Calculated properties

ZrCuGeAs (P4/nmm) was studied in r2SCAN, where its compression modulus equals 126 GPa.
CuGa2AsSe2 (I-4m2) was studied in r²SCAN+rVV10, where its net spin moment equals 0.00 μ_B/atom.
Ga2AlSb3 (I-4m2) was studied in r²SCAN+rVV10, where its shear modulus G equals 34 GPa and its elastic modulus equals 85 GPa.
Within r2SCAN, CaCu4Al2 (I4/mmm) is found to have a ΔE_f of -0.25 eV per atom.
Within a search for surface states (r²SCAN), chalcopyrite BeGeAs2 (remark: may differ on a face or cut of like energy) is found to have a theoretical in-gap extent of unoccupied surface states below the bulk CBM of 0.47 eV, a theoretical extent of occupied surface states into the band gap of 0.00 eV and a theoretical total in-gap energy width of surface states of 0.47 eV.
As measured, Ho6WO12 (R-3) has a volume of 13.48 Å³/atom (diffraction). Within r2SCAN, Ho6WO12 (R-3) is found to have a mean atomic volume of 13.2 A^3/atom.
Within r²SCAN+rVV10, BaIn2Se4 (Fddd) is found to have a ρ of 5.19 g/cm³, an energy relative to competing phases of -35 meV per atom and a cohesion energy of 3.87 eV per atom.
Within HSE06, CuHgInTe3 (C222) is found to have a theoretical band gap of 0.63 eV.
The (51-1) surface of Y3GeN2 (C2/m) was studied in r2SCAN, where its work function Φ equals 2.80 eV.
Sc3S2 (R-3m) (face: (0 0 1)) was studied in r2SCAN, where its surface energy γ of the (001) face with its energetically favored termination equals 1.33 J m⁻².
The (10-1) surface of BiIn2GaS6 (P21/m) was studied in r²SCAN+rVV10, where its surface formation energy equals 0.43 J m⁻².
When Ge (Fd-3m) is measured, the volume is 22.64 Å³/atom (298 K, diffraction). Within HSE06, diamond-cubic Ge (Fd-3m) is found to have a mean atomic volume of 22.9 A^3/atom.
Within r2SCAN, Fe2Be (I4/mmm) is found to have a shear modulus G of 58 GPa and an elastic modulus of 155 GPa.
wurtz-kesterite Li2ZnSnS4 was studied in r2SCAN, where its compression modulus equals 42 GPa.
Within r²SCAN+rVV10, NaZn2GaSe4 (I-4) is found to have an average surface energy of the equilibrium crystal shape of 0.44 J m⁻², a relative area of the most exposed facet family in the Wulff construction of 71 %, a degree of flatness of the equilibrium particle shape of 1.07, a particle elongation (Gibbs–Wulff construction) of 1, a sphericity (Wulff construction) of 0.91 and a formation energy of a 5 nm nanoparticle of -0.754 eV per atom.
Within r²SCAN+rVV10, YBiS3 (P21/m) is found to have a mean atomic volume of 26.9 A^3/atom.
Within r2SCAN, KAu2Cd3 (P6/mmm) is found to have a ρ of 8.63 g/cm³, an energy relative to competing phases of 25 meV per atom, a cohesion energy of 2.07 eV per atom and a density of states at the Fermi energy of 0.30 per eV per atom.
When Ca3N2 (Ia-3) is measured, the formation enthalpy is -431.8 kJ/mol. Within r²SCAN+rVV10, cubic calcium nitride is found to have a ΔE_f of -1.00 eV per atom.
Within r2SCAN, the (130) surface of Hf2ZrGaN (Cmcm) is found to have a work function Φ of 3.89 eV.
Y4SiS3 (I4/mmm) was studied in r²SCAN+rVV10, where its ρ equals 4.53 g/cm³, its energy relative to competing phases equals -9 meV per atom, its cohesion energy equals 5.96 eV per atom and its density of states at the Fermi energy equals 0.31 per eV per atom.
Within r2SCAN, Zr3IrS (Cmcm) is found to have a particle elongation (Gibbs–Wulff construction) of 1.07, a degree of flatness of the equilibrium particle shape of 1.19, a relative area of the most exposed facet family in the Wulff construction of 36 %, an average surface energy of the equilibrium crystal shape of 1.543 J m⁻², a formation energy of a 5 nm nanoparticle of -0.946 eV per atom and a sphericity (Wulff construction) of 0.93.
Within r²SCAN+rVV10, the (001) surface of TaW (Cmmm) is found to have a surface formation energy of 3.44 J m⁻².
SrNb2O4 (Pbcm) was studied in r²SCAN, with the LDA for the positron, where its lifetime of delocalized positrons in the perfect lattice equals 184 ps.
olivine-type NaSmGeO4 was studied in HSE06 (remark: 4f levels left out), where its theoretical band gap equals 5.35 eV.